Formula & Space group & Case & measured & Functional & Result \\
\hline
Cu6SiGe & Pmm2 & 1 + 1 superlattice & - & SG4 & computed bandgap energy 0.00 eV \\
AsLaRu$_{2}$Si & I4mm, no. 107 & - & - & MACE-MPA-0 (machine-learned potential) & elastic constant C$_{44}$ 69.68 GPa; maximum phonon frequency at Γ (simulation cell) 328.8 cm⁻¹; Poisson's ratio (Voigt–Reuss–Hill average) 0.263; polycrystalline longitudinal sound velocity 5.310 km s⁻¹; transverse sound velocity v$_{t}$ of the polycrystalline aggregate 3.013 km s⁻¹; Debye temperature derived from elastic moduli 378.6 K \\
Ac$_{2}$ClFH$_{2}$I$_{2}$ & R3m, no. 160 & 1 + 1 superlattice & - & LMBJ & harmonic mean of the directional hole effective masses 1.786 mₑ \\
6R-tantalum disulfide & R3m, no. 160 & - & TaS2 (Fmm2): volume 35.06 Å³/atom (diffraction) & LDA & volume 17.9 Å^3/atom \\